DFT results

1. Y2LuLaO6 (P3m1), biaxially strained by -2.25% in the (0001) plane: HSE06@PBE calculated bandgap energy 5.87 eV
2. cubic BAs (F-43m): HSEsol calculated bandgap energy 1.80 eV [lab value: band gap = 1.82 eV (cubic (zinc blende), single crystal, 300 K, UV-visible absorption)]
3. fergusonite yttrium orthotantalate (C2/c): PBE0@PBE calculated bandgap energy 6.63 eV [lab value: band gap = 5.0 eV (transmittance)]
4. YGaAl2O6 (R32), +3% biaxial strain in the (0001) plane: HSE06@PBE calculated bandgap energy 3.75 eV
5. gallium sesquioxide (Pna21), with the lattice vectors of Al2O3: HSE calculated bandgap energy 5.45 eV [lab value: unstrained Ga2O3 (κ, Pna21): band gap = 4.9 eV]
6. NbRuCa2O6 (P4/mmm), with the lattice vectors of Sr2RuNbO6: PW91 calculated bandgap energy 0.00 eV
7. MoSi3C4 (P3m1), sheared by +6.75% between the [11-20] and [1-100] axes: GFN1-xTB (tight binding) calculated bandgap energy 0.00 eV
8. GeSi3 (P3m1): revPBE calculated bandgap energy 0.49 eV
9. NbTaSe2Te2 (P-6m2), at 3 GPa: GGA-PBEsol calculated bandgap energy 0.00 eV
10. CuTe2I (P21/c), sheared by +2.25% between the [001] and [010] axes: HSE calculated bandgap energy 1.48 eV [lab value: unstrained CuTe2I (P21/c): optical gap = 1.2 eV (single crystal, 298 K, spectral reflectance)]
11. InSc4Y3N8 (Pm), at a pressure of 3 GPa: GGA-PBE calculated bandgap energy 0.48 eV
12. Pt2VTe6, nanosheet: vdW-DF-cx calculated bandgap energy 0.00 eV
13. MoWSeS2Te, nanosheet, uniaxially strained by -0.8% along a shortest lattice vector: HSE06@PBE calculated bandgap energy 2.01 eV
14. GeSn2ZnO4 (P4/nmm): HSE06@PBE calculated bandgap energy 1.56 eV
15. TiSnC2 (R-3m): LDA calculated bandgap energy 0.00 eV
16. Ge2Si3 (Imm2): HSE03 calculated bandgap energy 0.82 eV
17. TlFe3Te3 (P63/m), +2.4% [0001] uniaxial strain: r²SCAN calculated bandgap energy 0.00 eV
18. Ni2CoSi6 (Immm), biaxially strained by -2.4% in the (001) plane: GGA-PBEsol calculated bandgap energy 0.00 eV
19. Li2ClF (P4/mmm), +3% uniaxial strain along [100]: revTPSS calculated bandgap energy 6.65 eV
20. Hf2ZrTiO8 (C222), +1.5% biaxial strain in the (001) plane, other dimensions held: HSE calculated bandgap energy 4.57 eV
21. GaAlAsBi (I212121), biaxially strained by +2% in the (001) plane: PBE0 (remark: doubtful: the run may have ended in a false, metastable or unconverged electronic or spin state) calculated bandgap energy 0.26 eV
22. Ga8TeSe7 (P3m1), +1% [11-20] uniaxial strain: HSE06@PBE calculated bandgap energy 1.13 eV
23. PdPtSe4 (P21/c), +3% [010] uniaxial strain: HSE calculated bandgap energy 0.93 eV
24. InTe, sheet: GLLB-SC calculated bandgap energy 2.30 eV